tetragonal SrAl2PbO6 in P4/mmm, no. 123 was studied in MACE-MPA-0 (machine-learned potential), where its isotropic shear modulus μ (Hill approximation) equals 59.35 GPa, its aggregate Young's modulus Y (VRH) equals 154.4 GPa, its elastic stiffness constant C11 equals 184.9 GPa, its elastic stiffness constant C12 equals 108.0 GPa, its elastic stiffness constant C13 equals 91.31 GPa and its elastic stiffness constant C33 equals 209.8 GPa.
rhombohedral RuIrSi4 in R-3m, no. 166 was studied in PBEsol, where its density of states N(E) averaged over approximately EF ± 0.2 eV equals 0.404 states/eV per atom.
tetragonal Dy3Mn6Si2 in I-42m, no. 121 was studied in PBE, where its formation energy per atom equals -0.21 eV/atom.
Within AM05, rock-salt AgBr in Fm-3m, no. 225 (under biaxial strain of +0.5% in the (111) plane) is found to have an effective mass of electrons of 0.20 m0. In the lab, unstrained AgBr (Fm-3m) shows an electron mass of 0.282 mₑ (a polaron mass, not the bare band mass, by cyclotron resonance).
Within PET-OMat-S+D3(BJ) (machine-learned potential), trigonal Ga8SeS7 in P3m1, no. 156 (at 0.5 GPa) is found to have an average volume per atom of 21.5 Å^3/atom.
Ru7Co in Im-3m was studied in LDA (remark: doubtful), where its density of states N(E) averaged over approximately EF ± 0.2 eV equals 2.256 states/eV per atom.
tetragonal TiNbO4 in I-4m2, no. 119 was studied in r2SCAN, where its density of states N(E) averaged over approximately EF ± 0.2 eV equals 0.425 states/eV per atom, its spin polarization around the Fermi energy equals 78.50 %, its highest spin moment of any atom equals 0.506 μB and its energy per atom referenced to the I41/a structure equals -82.95 meV per atom.
rhombohedral NaYAsBr in R3m, no. 160 (at 8 GPa) was studied in r2SCAN, where its average volume per atom equals 22.9 Å^3/atom.
Within PBE, HgSnCO in R3m is found to have an average volume per atom of 17.2 Å^3/atom.
tetragonal Co6RuPtC2 in P4/mmm, no. 123 was studied in PBEsol, where its formation energy per atom equals 0.21 eV/atom.
trigonal GeSSe in P3m1, no. 156 was studied in PBE+D3(BJ), where its ρ equals 4.902 g/cc, its nearest-neighbor distance averaged over all atoms equals 2.493 Å, its lattice constant a equals 3.499 Å, its unit-cell edge length c equals 11.74 Å and its ⟨d⟩ from the Ge site to its 6 NNs equals 2.494 Å. As measured, GeSSe (β) has a density of 3.6 g/cm³ (after shock compression).
Within mBJ, monoclinic SrSnF4 in P21, no. 4 is found to have an effective mass of electrons of 1.09 m0.
Within PBEsol, Ga2AlSb3 in Cc is found to have a theoretical band-gap energy of 0.53 eV.
corundum V2O3 in R-3c was studied in PBE, where its magnetization M equals 0.44 μB per atom.
Within PBEsol, hexagonal Ag4InBi in P-6m2, no. 187 is found to have a density of states N(E) averaged over approximately EF ± 0.2 eV of 0.299 states/eV per atom.
Within PET-OMat-S (machine-learned potential), Fe5Co4Pd in P4/m is found to have a bulk elastic modulus of 172 GPa.
cubic perovskite PbSnO3 was studied in PBEsol+U+SOC, where its average volume per atom equals 13.5 Å^3/atom. Experimentally, PbSnO3 (Fd-3m) has a volume of 15.39 Å³/atom (diffraction).
Within PBEsol, P2Se5 in Fdd2 (+1.2% biaxial strain in the (100) plane) is found to have a lattice constant a of 10.04 Å, a lattice constant b of 22.73 Å, a unit-cell edge length c of 6.966 Å, a ρ of 3.816 g/cc, a nearest-neighbor distance averaged over all atoms of 2.169 Å and a shortest center-to-vertex distance in the Se coordination polyhedron of 2.074 Å.
rhombohedral YInGa2O6 in R3, no. 146 was studied in MACE-MPA-0 (machine-learned potential), where its average volume per atom equals 12.0 Å^3/atom.
Within PBE+D3(BJ), Zr4C3 in R-3m is found to have a density of states N(E) averaged over approximately EF ± 0.2 eV of 0.430 states/eV per atom.
Within PBEsol, Nb7Pt6 in R-3m is found to have a density of states N(E) averaged over approximately EF ± 0.4 eV of 0.818 states/eV per atom.
Lu8Te in P-62m (-3% uniaxial strain along [11-20]) was studied in r²SCAN+SOC, where its density of states N(E) averaged over approximately EF ± 0.2 eV equals 0.840 states/eV per atom.
tetragonal Li2Ag2SeTe in P4mm, no. 99 was studied in PBEsol, where its isotropic shear modulus μ (Hill approximation) equals 15.82 GPa, its aggregate Young's modulus Y (VRH) equals 42.31 GPa, its elastic stiffness constant C11 equals 80.40 GPa, its elastic stiffness constant C12 equals 16.15 GPa and its elastic stiffness constant C13 equals 33.11 GPa.
tetragonal ScInN2 in P-4m2, no. 115 was studied in PBE, where its formation energy per atom equals -0.75 eV/atom.
Within PBEsol, cubic Mg2CeLa in Fm-3m, no. 225 is found to have a magnetization M of 0.22 μB per atom.
monoclinic SiGe in P21/m, no. 11 (under biaxial strain of -2% in the (001) plane) was studied in PBEsol (remark: without LO-TO splitting), where its highest-frequency Γ mode without LO–TO splitting equals 492 1/cm. In experiments on Si0.5Ge0.5 (diamond-type random alloy, Fd-3m), the highest zone-centre phonon is 490 cm⁻¹ (film, 300 K, Raman scattering).
orthorhombic Zr4O7Te in Pmm2, no. 25 (+1.2% [010] uniaxial strain) was studied in PET-OMAD-S (machine-learned potential), where its E_strain equals 0.983 meV per atom and its uniaxial stress (+ tensile, − compressive) equals 1.854 GPa.
Within PBEsol, orthorhombic SnGeSi2O8 in Pmmm, no. 47 is found to have a lowest ω_opt(Γ) (< 0 if imaginary) of 135.4 1/cm.
Within PBE, NaNO2 in Imm2 (+2% uniaxial strain along [010], other dimensions held) is found to have a nearest-neighbor distance averaged over all atoms of 1.593 Å, a shortest center-to-vertex distance in the N coordination polyhedron of 1.274 Å and a maximum first-shell N–neighbour separation r_max of 1.274 Å.
trigonal AlBN2 in P3m1, no. 156 (under biaxial strain of -1.5% in the (0001) plane) was studied in PET-OMat-S (machine-learned potential), where its E_strain equals 7.235 meV per atom and its avg. in-plane stress (+ = tension) equals -9.603 GPa.
Within PBE+D3, trigonal SrCd2As2 in P-3m1, no. 164 (under biaxial strain of +1.2% in the (0001) plane) is found to have a theoretical band-gap energy of 0.24 eV.
orthorhombic ZrVMn in Imma, no. 74 (+1.5% [010] uniaxial strain) was studied in PBEsol, where its density of states N(E) averaged over approximately EF ± 0.2 eV equals 0.844 states/eV per atom.